DFT results

AgCd2GaSe2S2 in Cm by derived from AMSET without the carriers' screening of phonons (r2SCAN's bands fitted to HSE06's, with spin-orbit coupling), and from the phonons' Boltzmann equation (r2SCAN+rVV10) → maximum p-type thermoelectric figure of merit at 600 K (κL scaled from 300 K) 0.443
gamma-GaSe in R3m by r2SCAN+D4 → cell volume per atom 24.6 Å³/atom; vs experiment: GaSe (P63/mmc): volume 24.24 Å³/atom (diffraction)
Al3O3N in R-3m by HSE06 → largest eigenvalue of the κl tensor at room temperature (HSE06 + BTE) 44.33 W/m-K
Co7Fe3 in P4/mmm, gap: HSE06 by r2SCAN, with independent particles → thickness for OD 3 at 193 nm 78 nm, thin-film refractive index (n) at λ = 193 nm 1.15, k_film(193 nm) 1.43
SnHf3O8 in P2 by G0W0@r2SCAN, with spin-orbit coupling where it matters, averaged at 300 K, over all directions → average hole effective mass (G0W0) 3.12 m_e
CsIn5S8 in C2/m by HSE06 with spin-orbit coupling where it matters, averaged at 300 K, over all directions → average effective mass of holes with the HSE06 hybrid functional 1.31 m_e
MgZrB2O6 in R-3 by r2SCAN → maximum directional lattice thermal conductivity at room temperature from the Boltzmann transport equation with r2SCAN 9.93 W/m-K
MgTe in F-43m by MPB, on r2SCAN with the gap of HSE06 → minimum waveguide pitch (two guides, λ = 1550 nm) 1917 nm